DFT results

With HSE06 hybrid DFT, we obtain for hexagonal Sc2Ni2Te (P-6m2) a calculated band gap of 0.0 eV. With r²SCAN+SOC, we obtain for CsGeF3 (R3c) a hole mass (harmonic mean over directions) of 1.412 m_e. Calculations on HfMnCoRh (F-43m) with r2SCAN meta-GGA yield a net moment of 1.3 μB per atom. With r2SCAN meta-GGA, we obtain for trigonal BaZnPH (P3m1) a calculated smallest direct gap of 1.996 eV. With GGA-PBEsol, we obtain for cubic CaPbScIn (F-43m) (remark: without LO-TO splitting) a top optical phonon of 181 cm⁻¹. With r2SCAN meta-GGA, we obtain for orthorhombic TaWCN (Pmn21) a density of 15.50 g/cm³, a mean distance to the nearest neighbour of 2.167 Å, a lattice constant a of 2.942 Å, a lattice constant b of 5.597 Å, a lattice constant c of 5.085 Å and a mean distance from the W site to its 6 nearest neighbours of 2.163 Å. Calculations on Bi4Se3O4 (Amm2) with GGA-PBEsol (remark: without LO-TO splitting) yield a top optical phonon of 408 cm⁻¹. With GGA-PBEsol, we obtain for tetragonal ScRhPtSn (I-4m2) (remark: without LO-TO splitting) a top optical phonon of 271 cm⁻¹. With DFT-LDA, we obtain for tetragonal V5Mo2 (I4/mmm) a density of states within about 0.2 eV of the Fermi level of 1.216 states/eV per atom. With r2SCAN meta-GGA, we obtain for D022-Mn3Ga (I4/mmm) (remark: without LO-TO splitting) a top optical phonon of 257 cm⁻¹. Calculations on Ti7NbC4 (R3m) with r²SCAN+SOC yield a density of states within about 0.4 eV of the Fermi level of 0.548 states/eV per atom. Calculations on LaSI (R-3m) with HSE06+D3(BJ) yield a calculated band gap of 3.5 eV. Calculations on monoclinic FrRbCu2Te2 (C2/m) with HSE06 hybrid DFT yield a highest zone-centre vibration of the computed cell of 160.6 cm⁻¹. With PET-OMAD-S (machine-learned potential), we obtain for trigonal BaSrAg2Zn2 (P-3m1) a bulk modulus of 38 GPa. With DSH, we obtain for orthorhombic Cl3F (Cmc21) (at 2 GPa) a calculated smallest direct gap of 6.291 eV. With GGA-PBEsol, we obtain for rhombohedral Ga5N2As2Sb (R3m) (-1% biaxial strain in the (0001) plane) (remark: doubtful: differences from other cells or methods may come from unequal k-meshes, smearings or other settings) a lowest optical phonon at the zone centre (negative if imaginary) of 32.98 cm⁻¹. Calculations on monoclinic Cs2KIn2I5 (C2/m) with GGA-PBEsol yield a mean electronic relative permittivity of 4.217 and a long-wavelength refractive index (mean over directions) of 2.054. Calculations on cubic FeSi (Pm-3m) (+2% biaxial strain in the (110) plane, other dimensions held) with HSE12s yield an energy relative to the unstrained cell of 15.67 meV/atom and a mean in-plane stress, positive in tension of 12.00 GPa. With GGA-PBEsol, we obtain for tetragonal NbPdAl (I4mm) (on the lattice of NbPdGa) a resistivity times mean free path, ρλ (in the basal plane) of 13.41 10⁻¹⁶ Ω m² and a resistivity times mean free path, ρλ (along c) of 26.40 10⁻¹⁶ Ω m². With PET-OMat-S+D3(BJ) (machine-learned potential), we obtain for Cd6SeS5 (P-62m) a bulk modulus of 73 GPa. With HSE06 hybrid DFT, we obtain for tetragonal Y2ZnIn (P4/mmm) (-2.4% uniaxial strain along [001]) (remark: without LO-TO splitting) a top optical phonon of 164 cm⁻¹. With r2SCAN meta-GGA, we obtain for tetragonal Zn4AuCu (P4/mmm) a density of states within about 0.2 eV of the Fermi level of 0.222 states/eV per atom, a Drude plasma energy (mean over directions) of 8.027 eV, a Drude plasma energy (in the basal plane) of 8.672 eV, a Drude plasma energy (along c) of 6.547 eV, a resistivity times mean free path, ρλ (mean over directions) of 10.45 10⁻¹⁶ Ω m² and a resistivity times mean free path, ρλ (in the basal plane) of 9.074 10⁻¹⁶ Ω m². Calculations on orthorhombic Cs3ClBr2 (Immm) with HSE12 yield a volume of 47 Å³ per atom. Calculations on layered hexagonal MgMoN2 (-1% uniaxial strain along [0001]) with TM yield a volume of 10 Å³ per atom. In the lab, unstrained MgMoN2 (P63/mmc) shows a volume of 9.68 Å³/atom (298 K, diffraction).